First-principles data

We ran r2SCAN+rVV10 on orthorhombic LaCu4PO [Cmcm] and found that its cell volume per atom is 15 Å3/atom.
When triclinic SnGe2O5 [P-1] is calculated with r²SCAN, the cell volume per atom is 12 Å3/atom.
When KNa2BP2 [C2/m] is calculated with r2SCAN+rVV10, the cell volume per atom is 25 Å3/atom.
When La3Th [Pm-3m] is calculated with PBEsol, the cell volume per atom is 32 Å3/atom.
We ran PBEsol on tetragonal YRuAsO [P4/nmm] and found that its cell volume per atom is 16 Å3/atom.
We ran HSE06 on tetragonal sodium manganese gold phosphide (NaMn2AuP2) [I4mm] and found that its cell volume per atom is 22 Å3/atom.
When tetragonal intermetallic BaZnBi2 [I4/mmm] is calculated with r2SCAN+rVV10, the cell volume per atom is 32 Å3/atom.
We ran r2SCAN+rVV10 on Cd5Te4Cl2 [C2/c] and found that its cell volume per atom is 32 Å3/atom.
When NaSnAs [P63mc] is calculated with r2SCAN+rVV10, the cell volume per atom is 27 Å3/atom.
When Li4BaN2 [Pmmm] is calculated with r²SCAN, the cell volume per atom is 15 Å3/atom.
When Rh6CdAs4 [P-6m2] is calculated with r²SCAN, the cell volume per atom is 15 Å3/atom.
When tetragonal Tl2O (thallium(I) oxide) [P42/mnm] is calculated with rev-vdW-DF2, the cell volume per atom is 33 Å3/atom. Experimentally, Tl2O (R-3m) has a volume of 22.51 Å³/atom (diffraction).
When rhombohedral cesium potassium copper phosphide (CsK2Cu3P2) [R-3m] is calculated with r²SCAN, the cell volume per atom is 25 Å3/atom.
We ran r2SCAN+rVV10 on GeS2 [P42/nmc] and found that its cell volume per atom is 22 Å3/atom. When GeS2 (I-42d) is measured, the volume is 22.88 Å³/atom (diffraction).
We ran r²SCAN on orthorhombic La2NBr2Cl [Ibam] and found that its cell volume per atom is 26 Å3/atom.
We ran r²SCAN on tetragonal thorium iridium silicide (ThIrSi3) [I4mm] and found that its cell volume per atom is 18 Å3/atom.
We ran r²SCAN on SrCoSi3 [I4mm] and found that its cell volume per atom is 17 Å3/atom.
When rhombohedral intermetallic KPt3Pb4 [R-3m] is calculated with r²SCAN, the cell volume per atom is 30 Å3/atom.
We ran r²SCAN on Sc2NH [P3m1] and found that its cell volume per atom is 12 Å3/atom.
When monoclinic lanthanum copper sulfide (LaCuS2) [P21/c] is calculated with r2SCAN+rVV10, the cell volume per atom is 20 Å3/atom. When it is measured, the volume is 20.70 Å³/atom (diffraction).
When monoclinic LiSbO2 [C2/c] is calculated with r²SCAN, the cell volume per atom is 14 Å3/atom.
When tetragonal terbium zirconium antimonide (TbZrSb) [I4/mmm] is calculated with r2SCAN+rVV10, the cell volume per atom is 25 Å3/atom.
We ran r2SCAN+rVV10 on wurtzite MgTe [P63mc] and found that its cell volume per atom is 33 Å3/atom. Measurements on it find a volume of 33.00 Å³/atom (diffraction).
We ran PBEsol on tetragonal intermetallic LiLu2Pd3 [P4/mmm] and found that its cell volume per atom is 17 Å3/atom.